Task: estimate the DFT-r2SCAN result for a (10-10)-oriented surface of NiMn (R-3m) (4.9-Å-thick slab) (remark: doubtful).
Answer: vacuum work function 4.68 eV

Q: What does DFT-PBE give for an atomically thin sheet of Y4C4I3Br (remark: doubtful)?
A: The vacuum work function is 4.39 eV.

Task: estimate the PW91 result for a (110)-oriented surface of fluorite-type CoSi2 (Fm-3m) (7.5-Å-thick slab).
Answer: vacuum work function 5.00 eV
In the lab, CoSi2 (Fm-3m) shows a work function of 4.4 eV.

Task: estimate the r²SCAN+rVV10 result for an atomically thin sheet of VNi3Te8 (C2/m) (layer count 2).
Answer: vacuum work function 4.86 eV

Task: estimate the PBE+D3(BJ) result for an atomically thin sheet of 2H-TaS2 (layer count 2).
Answer: vacuum work function 5.93 eV
Experiment gives TaS2 (P63/mmc) a work function of 5.6 eV.

Q: What does DFT-r2SCAN give for the (001) surface of HfPdSi (Pnma) (3.8 Å film)?
A: The vacuum work function is 3.56 eV.

Task: estimate the DFT-PBEsol result for a (001)-oriented surface of rocksalt HfN (Fm-3m) (13.6-Å-thick slab).
Answer: vacuum work function 2.45 eV
Measurements on HfN (Fm-3m) find a work function of 3.7 eV.

Task: estimate the DFT-r2SCAN result for a (010)-oriented surface of BaN2 (C2/c) (8.7-Å-thick slab).
Answer: vacuum work function 1.63 eV

Q: What does DFT-PBEsol give for a (110)-oriented surface of Mn2IrGe (F-43m) (4.1-Å-thick slab)?
A: The vacuum work function is 4.38 eV.

Q: What does DFT-PBEsol give for a (100)-oriented surface of Ga2AlSb3 (Imm2) (6.5-Å-thick slab)?
A: The vacuum work function is 4.79 eV.

Task: estimate the DFT-PBE result for a (100)-oriented surface of monoclinic CoGe (5.7-Å-thick slab).
Answer: vacuum work function 4.42 eV

Q: What does DFT-PBE give for a bismuth atom occupying a selenium lattice site (Bi_Se) in a sheet of SiSSe (site fraction 1/12) (remark: doubtful)?
A: The vacuum work function is 5.17 eV.

Q: What does DFT-PBEsol give for a (11-20)-oriented surface of ThPd2H2 (P6/mmm) (6.9-Å-thick slab)?
A: The vacuum work function is 3.75 eV.

Task: estimate the DFT-r2SCAN result for a (100)-oriented surface of SrRu2As2 (I4/mmm) (8.3-Å-thick slab).
Answer: vacuum work function 3.99 eV

Q: What does DFT-PBEsol give for a (010) film of CoFe (about 10 Å thick ({110} on the underlying cubic axes), with Cu for the outermost Fe)?
A: The vacuum work function is 4.90 eV.

Q: What does DFT (LDA) give for Cl substituting for S in a sheet of HfSnS2Se2 (8.33% Cl)?
A: The vacuum work function is 5.97 eV.